First-principles data

Within PBEsol+SOC, the (110) surface of orthorhombic PuSb2 (plutonium diantimonide) in #64 (8.6 Å thick layer) is found to have a magnetic moment per atom of 1.64 μB/atom.
tetragonal VRuCoGa intermetallic in #99 was studied in HSE06, where its magnetic moment per atom equals 0.29 μB/atom. Measurements on VRuCoGa (alloy, Pm-3m) find a saturation moment per atom of 0.21 μB (5 K, VSM magnetisation isotherm up to 40 kOe).
Within PBEsol, the (110) surface of tetragonal Sc3HfCu2 intermetallic in #99 (6.7 Å thick layer) is found to have a magnetic moment per atom of 0.00 μB/atom.
The (100) surface of orthorhombic iron aluminum boride (Fe3Al2B2) in #65 (5.8 Å thick layer) was studied in HSE06, where its magnetic moment per atom equals 0.90 μB/atom.